## LaRhAg₂ (space group #139)
r²SCAN results
volume: 20 Å³/atom

## Ta4AlSiC2 (space group P-6m2)
r²SCAN results
volume: 14 Å³/atom

## C3H4N8O4 (space group P-1)
r2SCAN+rVV10 results
volume: 10 Å³/atom
measured: volume 10.85 Å³/atom (293 K, diffraction)

## Ca₂AgCuF₈ (space group #2)
r2SCAN+U results
volume: 13 Å³/atom

## Li₂LaNpO₂Te₂ (space group #99)
r²SCAN results
volume: 21 Å³/atom

## Y4TiRh5 (space group P4/mmm)
r²SCAN results
volume: 19 Å³/atom

## ZrCrSi₂ (space group #55)
r²SCAN results
volume: 15 Å³/atom

## NaCeSiS4 (space group P21/m)
r²SCAN results
volume: 24 Å³/atom

## CaSc₂Pd₉ (space group #166)
r²SCAN results
volume: 17 Å³/atom

## TaCr₄Al (space group #216)
r²SCAN results
volume: 13 Å³/atom

## AlB2-type manganese diboride
r²SCAN results
volume: 8 Å³/atom
measured: volume 7.92 Å³/atom (diffraction)

## LaPt2Ga (space group P63/mmc)
r²SCAN results
volume: 21 Å³/atom